rev-vdW-DF2 gives a neutral niobium monovacancy in NbTiGe₄ [Amm2] (30-atom cell) a mean density of states in a window of roughly ±0.4 eV centred on EF of 0.401 states/eV per atom.
DFT-PBEsol gives a neutral aluminum monovacancy in A15 AlMo₃ [Pm-3n] (32-atom cell) an average nearest-neighbor outward relaxation at the defect site of -0.048 Å and a largest atomic shift in the host crystal of 0.048 Å.
DFT (r2SCAN) predicts that InAgBr₄ [P2₁/c] has a conduction-band effective mass of 0.58 m_e.
DFT-PBEsol predicts that an ultrathin sheet of 3R-molybdenum(IV) sulfide (4 layers) (remark: doubtful) has a VBM depth below vacuum of 5.26 eV. In the lab, MoS2 (2H monolayer, P63/mmc) shows an ionisation energy of 6.02 eV (monolayer, UPS).
DFT-PBEsol predicts that VNbN₂(11-20) [P3m1] (7.7 Å film) has an avg. NN distance rNN of 1.893 Å, a distance between the top and bottom atomic planes of the slab of 6.427 Å and a minimum nearest-neighbour distance of 1.820 Å.
DFT (LDA) gives germanium on the gallium site (site 4 of 5) in ordered GaAs₀.₄Sb₀.₆ [R3m] (20% Ge) a mean density of states in a window of roughly ±0.4 eV centred on EF of 0.262 states/eV per atom.
DFT-PBEsol gives PtPdGeSi [P21/m] a ΔEf of -0.62 eV per atom.
DFT-PBEsol gives cadmium on the lithium site in Li₂RbH₃ [P-3m1] (1 in 8) (remark: doubtful: it includes the strain energy of another functional's geometry) a substitution energy of 1.83 eV.
HSE06@PBE gives the (100) surface of Ga2AlPAs2 [I-4m2] (7.9 Å film) a CBM depth below vacuum of 3.84 eV.
rVV10 gives ordered Al₀.₅In₀.₅N(11-20) [R-3m] (9.2 Å film) a CBM depth below vacuum of 4.65 eV.
DFT-PBEsol predicts that ordered Na₂Se₂.₅S₀.₅ [Cm] has an atomic volume of 23.4 A^3/atom.
DFT-PBE predicts that InCdNiLi [F-43m] has a unit-cell edge length a of 6.384 Å, a D_calc of 7.478 g/cm³, an avg. NN distance rNN of 2.764 Å and a minimum nearest-neighbour distance of 2.764 Å.